When VAu4 (phase not stated) is measured, the saturation moment per atom is 0.166 μB (4.2 K, at 44 kOe, ordered by annealing under compression). We ran WC on VAu4 (C2/m) and found that its net spin moment is 0.00 μB per atom.
When CuAu-I-type MnPd ((001) biaxial strain, ε = -0.5%) is calculated with LAK, the net spin moment is 0.00 μB per atom.
When Mo$_{2}$MnS$_{2}$Se$_{4}$ (#156) is calculated with r2SCAN (remark: not the ground state), the net spin moment is 0.33 μB per atom.
We ran HSE06 on AgCoPd$_{2}$As$_{2}$ (#115) and found that its net spin moment is 0.37 μB per atom.
We ran mBEEF on MgYCo$_{4}$ (#216) and found that its net spin moment is 0.82 μB per atom.
We ran r2SCAN on CrTiTaC3 (Imm2) and found that its net spin moment is 0.39 μB per atom.
When Mn$_{3}$Si (trimanganese silicide) (#221) (in the Mn$_{3}$Ge lattice) is calculated with LDA, the net spin moment is 1.73 μB per atom.
When Rh$_{3}$CuNi$_{4}$ (#123) is calculated with PBEsol, the net spin moment is 0.07 μB per atom.
When La$_{2}$Ni$_{2}$O$_{3}$N (#69) is calculated with PBEsol, the net spin moment is 0.06 μB per atom.
We ran AM05 on MnRhPtAl (#216) and found that its net spin moment is 1.13 μB per atom.
When Ba$_{2}$Co$_{2}$Zn (#166) is calculated with r2SCAN, the net spin moment is 0.75 μB per atom.
When Co$_{2}$Ni$_{3}$Ag (#123) ((001) biaxial strain, ε = -0.75%) is calculated with HSE06, the net spin moment is 1.14 μB per atom.
When Pt$_{7}$Ni$_{2}$ (#162) ((11-20) biaxial strain, ε = +2.4%) is calculated with PBEsol, the net spin moment is 0.36 μB per atom.
When VCoSi (#189) is calculated with r2SCAN, the net spin moment is 0.42 μB per atom.
We ran rev-vdW-DF2+SOC on NbCo$_{5}$ (#65) and found that its net spin moment is 0.80 μB per atom.
When RuCo$_{2}$Ni$_{2}$ (#166) ((0001) biaxial strain, ε = -0.8%) is calculated with r2SCAN, the net spin moment is 1.03 μB per atom.
When Fe$_{2}$Pd$_{3}$Zn (#123) is calculated with LDA (VWN), the net spin moment is 1.10 μB per atom.
When Eu$_{2}$FeH$_{6}$ (#225) ((001) biaxial strain, ε = +0.5%) is calculated with N12, the net spin moment is 1.56 μB per atom.
We ran HSE06 on LuScCu$_{4}$O$_{8}$ (#82) and found that its net spin moment is 0.14 μB per atom.
When Ti$_{2}$Ge$_{2}$O$_{7}$ (#12) (in the Ti$_{2}$Si$_{2}$O$_{7}$ lattice) is calculated with HSE06, the net spin moment is 0.18 μB per atom.
We ran PBEsol+SOC on Pb2Fe2OS2F2 (I4/mmm) and found that its net spin moment is 0.86 μB per atom.
We ran PBEsol+SOC on NbMoCo$_{6}$ (#123) and found that its net spin moment is 0.46 μB per atom.
We ran LDA on RbFe$_{2}$As$_{2}$ (#139) (remark: doubtful: it relaxed to a cell whose proportions differ from the given one's by over 8%) and found that its net spin moment is 0.29 μB per atom.
When half-Heusler CoNbSb (F-43m) (on the lattice of CoZnSb) is calculated with HISS (remark: doubtful: the cells may be in different spin or electronic states, so their differences needn't come from the stated change), the net spin moment is 0.33 μB per atom.
In the lab, Fe3Sn (P63/mmc) shows a net moment of 1.7 μB/atom (at 2 K, by SQUID magnetometry, on a single crystal). We ran r2SCAN on hexagonal Fe$_{3}$Sn (shear strain of +3.6% between the [11-20] and [0001] directions) and found that its net spin moment is 2.00 μB per atom.
We ran r2SCAN+rVV10 on KFe$_{2}$IO$_{6}$ (#146) and found that its net spin moment is 0.00 μB per atom.
When MnFe$_{2}$Ni (#123) (P = 2.5 GPa) is calculated with HSEsol, the net spin moment is 2.67 μB per atom.
When Sr$_{2}$MnO$_{2}$Cl$_{2}$ (#139) is calculated with MS1, the net spin moment is 0.71 μB per atom.
When CoCuPd$_{8}$ (#65) is calculated with LDA, the net spin moment is 0.40 μB per atom.
When CaMnF$_{6}$ (#148) (uniaxial strain ε = -1.5% along [0001]) is calculated with HISS, the net spin moment is 0.38 μB per atom.
We ran v2-sregTM on Sc$_{2}$MnIr$_{2}$Sn (#164) and found that its net spin moment is 0.66 μB per atom.
When Ni$_{3}$Cu (#123) is calculated with LDA, the net spin moment is 0.39 μB per atom.